DFT results

## Y3Ni6Al2 (Im-3m)
DFT-r2SCAN results
cell volume per atom: 15.9 Å3/atom
measured: volume 16.10 Å³/atom (diffraction)

## Hf2Au (I4/mmm)
DFT-r2SCAN results
bare conduction-electron plasma energy Ep: 3.80 eV
minimum Drude plasma frequency over polarization directions: 3.21 eV
lowest plasmon frequency: 13.66 eV
fraction of incident sunlight absorbed by an opaque specimen: 45 %
visible light transmission (VLT) through a 10 nm film: 23 %
width of the hyperbolic region: 0.00 eV

## Mg3RhCu (Cmcm)
DFT-r2SCAN results
remark: metallic, and in good metals electrons carry most of the heat
Pugh's ratio B/G: 2.06
longitudinal sound velocity: 4.99 km/s
sound velocity vT (shear mode): 2.71 km/s
vm: 3.02 km/s
Debye temperature TD: 356 K
theoretical minimum κL: 0.90 W/m-K

## HfVF6 (C2/m)
r²SCAN+U shifted to the HSE06 gap results
long-wavelength index of refraction: 1.48
clamped-ion dielectric permittivity ε(∞): 2.20
n(589 nm): 1.51
long-wavelength birefringence: 0.005
refractive-index anisotropy at 589 nm: 0.007
Vd: 28